- SnBi4S7 (Cm), -1.5% uniaxial strain along [100]: SevenNet-0 (machine-learned potential) cell volume per atom 27.3 A^3/atom
- RuCo6Ag3 (P3m1), +3.6% uniaxial strain along [1-100], other dimensions held: HSE06 magnetic moment 1.45 μ_B/atom
- monoclinic Sn6H18F2N2Pd (C2/m, No. 12): HSE06 calculated min. direct gap 3.692 eV
- pyrite-type SiN2: r2SCAN+rVV10 calculated energy band gap 5.88 eV
- Mg6SeS2Te3 (P31m), +0.5% biaxial strain in the (0001) plane: PBEsol strain energy per atom 0.285 meV atom⁻¹, average in-plane normal stress (+ tensile, − compressive) 0.335 GPa
- monoclinic ordered WS1.5Se0.5 (Cm, No. 8), under biaxial strain of +2.4% in the (100) plane: r2SCAN+D3(BJ) (remark: doubtful) conduction-band effective mass 0.42 m0
- fluorite-type magnesium fluoride: GAM cell volume per atom 10.4 A^3/atom; vs experimental value: MgF2 (P42/mnm): volume = 10.73 Å³/atom (diffraction)
- orthorhombic WMo3S2Te6 (Imm2, No. 44): HSE06 calculated min. direct gap 0.889 eV
- rhombohedral C4F6 (R-3m, No. 166), ε_biax = +3% in the (0001) plane, all other strains zero: HSE06+D3 (remark: without LO-TO splitting) highest phonon wavenumber at q = 0 (without LO–TO splitting) 2441 cm^-1
- monoclinic CdCuZn2O4 (P2/m, No. 10): MACE-MPA-0 (machine-learned potential) formation energy from the elements -1.09 eV per atom
- triclinic ZnTl3AsSe4 (P1, No. 1), in the ZnIn3AsSe4 lattice: HSE06 mean NN distance 2.544 Å, ⟨d⟩ from the Tl site to its 4 NNs 2.665 Å
- Hf5In4Al (P4/mmm): r2SCAN average DOS within approximately ±0.2 eV of the Fermi level 0.607 states/eV per atom